Simulation summary

When orthorhombic TiNbO4 in Pnc2 is calculated with r2SCAN+U (remark: the magnetic order is undecided), the total magnetic moment per atom is 0.17 μ_B/atom.

When tetragonal CoVO4 in P4_3 is calculated with r2SCAN+U, the total magnetic moment per atom is 0.00 μ_B/atom.

When rhombohedral V2Mo3 in R-3m (spin-orbit: if heavy) is calculated with phonons alone in r2SCAN, at 300 K, the phonon contribution to the electrical resistivity at 300 K at the r2SCAN level, with any spin-orbit coupling (SOC) correction included is 7.30 μΩ-cm and the r2SCAN electron mean free path at 300 K, including any spin-orbit correction is 12.3 nm.

When monoclinic Y3NTe3 in P2_1/c is calculated with r2SCAN+rVV10, the cell volume per atom is 28.1 Å^3/atom.

When cubic Co3NiSi8 in Pm-3m is calculated with r²SCAN, the intermediate-to-maximum principal plasma frequency ratio is 1, the α_sol (flat surface) is 45 %, the light transmittance τv of a layer of thickness 10 nm under daylight illumination is 52 %, the plasmonic figure of merit −ε′/ε″ at 633 nm is 0.00, the reflectivity at 633 nm is 23 % and the difference in %R between polarizations (λ = 633 nm) is 0 points.

We ran r²SCAN on tetragonal Al2GeAs in P-4m2 and found that its bulk modulus K is 65 GPa.

We ran PBEsol, for the best-conducting or the mean polarisation on Li2MgGa in F-43m (wavelength: 633, thickness: 10) and found that its lowest plasmon energy (best-conducting or mean polarization) is 1.66 eV.

When tetragonal LiIn4P3Te2 in I-4m2 is calculated with HSE06, the calculated Eg is 1.47 eV.

When tetragonal Ba4SbNSe in I4mm (temperature: 300) is calculated with Boltzmann equation in PET-MAD, on a structure that the potential relaxed and DFT didn't, the mean LTC at 300 K (phonon Boltzmann equation, machine-learned force field) is 0.88 W/m-K, the lattice thermal conductivity (LTC) along the highest-LTC direction, MLFF-based BTE, 300 K is 1.04 W/m-K, the κL along the lowest-κ direction at 300 K (MLIP, BTE) is 0.57 W/m-K, the MLIP-based Boltzmann-transport lattice thermal conductivity anisotropy (highest/lowest direction) at 300 K is 1.83, the direction-averaged LTC in the isotopically pure limit at 300 K (MLP-based phonon BTE) is 0.88 W/m-K and the phonon ⟨Γ/ω⟩ at 300 K (MLIP, BTE) is 5.90 %.

When sulvanite-type Cu3TaS4 is calculated with r²SCAN, the total magnetic moment per atom is 0.00 μ_B/atom.

When orthorhombic Sr2WO5 in Pna2_1 is calculated with r2SCAN+U, the heat of formation is -2.93 eV per atom.

We ran r2SCAN with the gap of HSE06, with independent particles on triclinic LaMg5Sb9Se9S11 in P1 (gap: HSE06) and found that its highest principal refractive index n_max (λ → ∞) is 2.90 and its single-oscillator energy E0 is 4.4 eV.

When orthorhombic Zn2AuInSn2Te8 in P222 is calculated with r2SCAN+rVV10, the cell volume per atom is 32.7 Å^3/atom.

We ran r²SCAN on cubic MgTe in F-43m and found that its D_calc is 3.73 g/cc, its formation energy ΔEcp relative to the most competing phases is -525 meV/atom and its cohesive energy is 3.05 eV per atom. Experiment gives MgTe (phase not stated) a cohesive energy of 571 kJ/mol (heats of formation). Experiment gives MgTe (wurtzite, P63mc) a density of 3.85 g/cm³.

When a (100)-oriented surface of monoclinic IrPtP4 in P2_1/c is calculated with r²SCAN, the VBM depth below vacuum is 5.47 eV.

When NiV2O6 in P21/c is calculated with r2SCANh, the cell volume per atom is 10.1 Å^3/atom. When NiV2O6 (P-1) is measured, the volume is 10.88 Å³/atom (diffraction).

When Li5B4 in P-3m1 (spin-orbit: if heavy) is calculated with r²SCAN, the r2SCAN resistivity of a square wire of width 8 nm at 300 K, including any spin-orbit correction is 20.6 μΩ-cm.

We ran HSE06 on langasite Ba3Fe3NbSi2O14 (remark: without scattering by spins) and found that its lattice contribution to the a-axis thermal conductivity at 300 K (HSE06 + BTE) is 1.81 W/m-K, its bb component of the lattice thermal conductivity tensor at 300 K (BTE with HSE06 force constants) is 1.81 W/m-K, its c-axis lattice thermal conductivity at 300 K from the Boltzmann transport equation with HSE06 is 2.89 W/m-K, its Tr(κL)/3 of the isotope-pure crystal at 300 K from the phonon Boltzmann equation with HSE06 is 2.19 W/m-K and its lattice thermal conductivity along the most conductive direction at 300 K from the Boltzmann transport equation with HSE06 is 2.89 W/m-K.

When orthorhombic BaCuOSe in Cmme is calculated with r²SCAN, the cell volume per atom is 21.9 Å^3/atom.

When tetragonal MnAlSi in I4mm is calculated with r²SCAN, the cell volume per atom is 11.9 Å^3/atom.

We ran r²SCAN on MgInAlS4 in I-4 and found that its calculated direct band gap is 2.75 eV.

We ran r²SCAN on cubic NbV3Co4Si4 in P-43m and found that its heat of formation is -0.54 eV per atom.

We ran ensemble Monte Carlo (on r2SCAN's valleys corrected by HSE06, with an input set by hand) on rhombohedral Li2MgSe2 in R3m (bands: hse06, direction: fastest, kelvin: 300, field: 100, length: 50, alpha: 0.63) (remark: with an input chosen by hand) and found that its electron drift mobility in the field direction from Monte Carlo simulation is 240 cm2/V·s.

We ran r²SCAN on triclinic AgAuInGaTe3Se in P1 and found that its bulk modulus K is 36 GPa.

We ran r2SCAN+rVV10 on orthorhombic BiGeTe3 in Cmc2_1 and found that its total magnetic moment per atom is 0.00 μ_B/atom.

We ran Eliashberg theory (on r2SCAN's linear response, with PBEsol's spin-orbit correction) on cubic HfZr3N4 in Pm-3m (spin-orbit: if heavy) and found that its superconducting Tc within the isotropic approximation to Eliashberg theory is 13.2 K, its r2SCAN superconducting critical temperature from the anisotropic Eliashberg equations with any spin–orbit coupling (SOC) correction applied is 13.9 K, its electron-phonon coupling constant is 0.86, its ω_log (r2SCAN, with any SOC correction) is 27.9 meV, its Sommerfeld coefficient γ (r2SCAN, SOC-corrected where applicable) is 11.11 mJ/(mol K²) and its clean-limit London penetration depth (r2SCAN, with any spin-orbit correction) is 30 nm.

We ran r²SCAN on tetragonal Al2WO6 in P4_2/mnm (temperature: 300, grain: 20) and found that its largest eigenvalue of κ_lat (r2SCAN, phonon BTE, T = 300 K) is 14.65 W/m-K, its r2SCAN-BTE orientationally averaged lattice thermal conductivity at 300 K in the isotopically pure limit is 14.19 W/m-K, its τ_4ph⁻¹/τ_tot⁻¹ for heat-carrying modes (r2SCAN-BTE, T = 300 K) is 3.4 %, its phonon MFP at 50% of cumulative κL at 300 K from the Boltzmann transport equation with r2SCAN is 59.6 nm, its κ_lat along the a axis at 300 K from the phonon Boltzmann equation in r2SCAN is 14.65 W/m-K and its lattice thermal cond. κ_latt ∥ b (T = 300 K, r2SCAN, Boltzmann eq.) is 14.65 W/m-K.

We ran perturbation theory (r2SCAN) on orthorhombic BaCu2O4 in Cmmm (temperature: 900, bands: hse06, carriers: electrons, doping: 19) and found that its electronic dielectric constant supplied to AMSET is 4.7.

When tetragonal Cu3GeS4 in I-42m is calculated with r2SCAN+rVV10, the cell volume per atom is 17.7 Å^3/atom. In experiments on Cu3GeS4 (C2/c), the volume is 28.57 Å³/atom (296 K, diffraction).

When trigonal SrCu9Au4 in P-31m is calculated with r²SCAN, the cell volume per atom is 15.9 Å^3/atom.

We ran r2SCAN+rVV10 on the (11-23) surface of CsAu3 in P-62m and found that its specific surface energy is 0.59 J/m².

We ran r2SCAN+rVV10 on orthorhombic GeS2 in Pmc2_1 and found that its D_calc is 3.29 g/cc, its formation energy ΔEcp relative to the most competing phases is 34 meV/atom and its cohesive energy is 3.77 eV per atom. When GeS2 (orthorhombic, Fdd2) is measured, the density is 3.01 g/cm³. When GeS2 (phase not stated) is measured, the cohesive energy is 3.63 eV per atom (heats of formation).